Calculated properties

crystal	symmetry	system	expt.	functional	atomic volume [Å³ per atom]
In4Se3S	P3m1	+2% biaxial strain in the (0001) plane	-	PBE+D3(BJ)	29.4
IrCo2NiAl4	Pmm2	-	-	DFT (PBEsol)	12.0
B1 C1 Nb1 V1	R3m	+3% uniaxial strain parallel to [0001]	-	DFT (PBE)	10.8
GaAl2As3	P3m1	-	-	MACE-MPA-0+D3(BJ) (machine-learned potential)	22.8
Sn2CGe	R3m	-	-	DFT (PBE)	22.7
ilmenite-type manganese metastannate	-	ε_biax = -3% in the (0001) plane	unstrained MnSnO3 (R-3): volume = 12.02 Å³/atom (diffraction)	PET-OMat-S (machine-learned potential)	12.2
Ga4 Li2 Pt1 Rh1	R-3m	ε_biax = +1% in the (0001) plane	-	CHGNet 0.3.0 (machine-learned potential)	14.5
zirconium dioxide	P4_2/nmc	ε_biax = +1.2% in the (001) plane	unstrained ZrO2 (P42/nmc): volume = 11.13 Å³/atom (diffraction)	DFT (PBEsol)	11.3
Ga1 In1 O6 Y2	R3	pressurized to 4 GPa	-	LAK	12.9
Lu2Si2O7	C2/m	+2% biaxial strain in the (010) plane	unstrained Lu2Si2O7 (C2/m): volume = 12.51 Å³/atom (293 K, diffraction)	MACE-MPA-0 (machine-learned potential)	13.0
B1 In1 P2	R3m	pressurized to 1.5 GPa	-	DFT (PBEsol)	17.5
Cd1 Mg4 O6 Zn1	P-3m1	+1% uniaxial strain parallel to [11-20]	-	DFT (PBEsol)	10.1